DFT results

At the HSE06 level, SbAs<sub>3</sub>Te<sub>6</sub> [Cm, monoclinic] shows a computed least direct gap of 0.75 eV. According to HSE06, RuGdO<sub>4</sub> [C2/c, monoclinic] has a computed least direct gap of 2.27 eV. According to HSE06, BiLa<sub>3</sub>O<sub>6</sub> [R-3, rhombohedral] has a computed least direct gap of 3.97 eV, a computed band gap with spin-orbit coupling of 3.49 eV, a density of 6.66 g/cm³ and an energy above competing phases of 59 meV/atom. At the HSE06 level, Ag<sub>2</sub>SiP<sub>2</sub> [I-42d, tetragonal] shows a computed least direct gap of 1.11 eV. According to HSE06, NaScTe2 [R-3m] has a computed least direct gap of 2.16 eV, a computed band gap with spin-orbit coupling of 1.12 eV, a density of 4.64 g/cm³ and an energy above competing phases of -86 meV/atom. In the lab, it shows a band gap of 1.2 eV (powder, optical absorption). According to HSE06, Nb<sub>2</sub>SrO<sub>4</sub> [Pbcm, orthorhombic] has a computed least direct gap of 2.22 eV. According to r2SCAN, Zn3BeS4 [R3m] has a computed least direct gap of 3.17 eV. According to r2SCAN, TiHf<sub>2</sub>O<sub>6</sub> [Pbcn, orthorhombic] has a computed least direct gap of 3.84 eV and a computed band gap with spin-orbit coupling of 3.82 eV.